[HSE06] ZrTa3O6 [R-3]: calculated minimum direct energy gap = 2.197 eV
[HSE06] PbBi2O6 [P-31m], cell parameters taken from CaBi2O6: calculated minimum direct energy gap = 1.607 eV
[r2SCANh] SnBiSe3 [R-3], (0001)-plane biaxial strain: +0.8%: calculated minimum direct energy gap = 0.744 eV
[HSE06+D3] C20H20S2 [P-1]: calculated minimum direct energy gap = 3.553 eV
[LMBJ] C2N4O4Se3 [C2/c]: calculated minimum direct energy gap = 1.719 eV
[HSE06] LuCuO3 [Pbcm], under +0.75% shear between [010] and [001]: calculated minimum direct energy gap = 2.615 eV, median photon energy of the optical transitions = 4.872 eV
[GW (G0W0@PBEsol)] Li2SnF6 [P321], +2% biaxial strain in the (10-10) plane: calculated minimum direct energy gap = 9.617 eV
[HSE03] perovskite rubidium calcium hydride: calculated minimum direct energy gap = 4.216 eV, orientationally averaged effective hole mass (harmonic average) = 1.780 m0
[HSE06+D3] C7H3ClN2O2 [P-1], (001)-plane biaxial strain: +1.5%: calculated minimum direct energy gap = 3.909 eV, orientationally averaged effective hole mass (harmonic average) = 3.299 m0, ΔE vs. the undeformed cell = 0.205 meV per atom, avg. in-plane stress (+ = tension) = 0.216 GPa
[HSE06] BaPtTeSe6 [P312]: calculated minimum direct energy gap = 0.549 eV
[r2SCAN+D3(BJ)] C18H10Se2 [P21/c]: calculated minimum direct energy gap = 2.337 eV
[PBE0] LiRhSe2 [P-3m1]: calculated minimum direct energy gap = 2.349 eV
[HSE12] 3R-molybdenum(IV) selenide [R3m], uniaxial strain ∥ [0001]: +2%: calculated minimum direct energy gap = 2.205 eV [lab value: unstrained MoSe2 (P63/mmc): smallest direct gap = 1.54 eV (spectroscopic ellipsometry)]
[PBEsol] LaCuTiO4 [P4/nmm], at 9 GPa: calculated minimum direct energy gap = 1.849 eV
[MS-PBEl] beta-vanadia: calculated minimum direct energy gap = 2.043 eV [lab value: V2O5 (Pmmn): smallest direct gap = 2.3 eV (powder, diffuse reflectance)]
[GW (G0W0@HSE06)] SnBrI [Pnma], (001)-plane biaxial strain: +0.5%: calculated minimum direct energy gap = 3.644 eV
[HSE06] chalcopyrite copper aluminum sulfide: calculated minimum direct energy gap = 3.185 eV, median photon energy of the optical transitions = 7.863 eV [lab value: band gap = 3.45 eV]
[PBEsol0] cubic germanium monotelluride (remark: doubtful): calculated minimum direct energy gap = 1.030 eV
[M11] Cs2KRbMg2Cd2Sb4 [Fmm2], uniaxial strain ∥ [100]: +1.2%: calculated minimum direct energy gap = 4.884 eV
[HSE06] ScGa5B2N8 [P3m1], cell parameters taken from ScAl5B2N8: calculated minimum direct energy gap = 3.768 eV, orientationally averaged effective hole mass (harmonic average) = 0.749 m0
[PBEsol] Si3As4 [P-43m]: calculated minimum direct energy gap = 0.460 eV
[LAK] HfTiS4 [C2/m]: calculated minimum direct energy gap = 0.752 eV
[DD-PBE0] GaBr2I [C2/m], under an applied pressure of 6 GPa: calculated minimum direct energy gap = 3.954 eV
[HSE06] Ti2TeSe6 [C2/m]: calculated minimum direct energy gap = 0.691 eV